DFT results

Within PET-MAD-S 1.6 (machine-learned potential), Nb2Si3C5 (space group R3m) is found to have an atomic volume of 11.9 Å³/atom.
orthorhombic FeO4V (space group Cmmm) (15 GPa) was studied in DFT (PBEsol), where its net magnetization equals 0.25 μB/atom.
Within SevenNet-0 (machine-learned potential), tetragonal Ag2K3O2Rb3 (space group P-4m2) is found to have a bulk modulus B of 19 GPa.
rhombohedral Bi (biaxial ε∥ = -0.5%, (0001) plane) was studied in DFT-LDA, where its atomic volume equals 33.3 Å³/atom. When unstrained Bi (R-3m) is measured, the volume is 35.38 Å³/atom (diffraction).
Within PET-OMat-S (machine-learned potential), cubic Ag2CoSb (space group Fm-3m) (remark: not the ground state) is found to have a C11 of 53.67 GPa, a C12 of 91.11 GPa and a C44 of 21.67 GPa.
Within r2SCAN+D4, thenardite (Na2SO4) (space group Fddd) (remark: doubtful) is found to have a hole effective mass (harmonic mean over directions) of 3.958 m₀.
A sheet of ZrS2 (-0.75% uniaxial strain along a shortest lattice vector) was studied in r2SCAN meta-GGA, where its E_vac − E_CBM equals 5.25 eV.
rhombohedral F4NaSc (space group R-3m) (ε_[0001] = +1.6%, uniaxial) was studied in DFT (PBE) (remark: doubtful), where its hole effective mass (harmonic mean over directions) equals 2.946 m₀.
Within SCAN, B2 FeRh is found to have an atomic volume of 13.4 Å³/atom. Experiment gives FeRh (Pm-3m) a volume of 13.41 Å³/atom (diffraction).
Within SevenNet-0 (machine-learned potential), Ga2NP (space group R3m) is found to have a heat of formation of -0.15 eV atom⁻¹.
Within DFT (PBE), orthorhombic Au (space group Cmcm) is found to have a density of 18.15 g/cm3, a mean nearest-neighbor separation of 2.850 Å, a lattice parameter along the a axis of 2.850 Å, a b of 5.184 Å, a unit cell dimension c of 4.878 Å and a minimum nearest-neighbour distance for Au of 2.850 Å. In the lab, Au (fcc, Fm-3m) shows a density of 19.29 g/cm³ (273 K).
trigonal CrMoN2 (space group P3m1) was studied in PET-OMat-S (machine-learned potential), where its heat of formation equals -0.51 eV atom⁻¹.
Within DFT-LDA, rhombohedral AsClHg2 (space group R3m) is found to have an atomic volume of 28.5 Å³/atom.
NbWGeSi3 (space group Amm2) was studied in PW91, where its atomic volume equals 14.8 Å³/atom.
rhombohedral In2NP (space group R-3m) was studied in DFT (PBEsol), where its density equals 6.995 g/cm3, its mean nearest-neighbor separation equals 2.478 Å, its lattice parameter along the a axis equals 3.521 Å, its unit cell dimension c equals 18.22 Å and its ⟨d⟩ from the In site to its 6 NNs equals 2.543 Å.
cubic HfO6SiSr2 (space group Fm-3m) was studied in r2SCAN meta-GGA, where its electron band mass equals 0.74 m₀.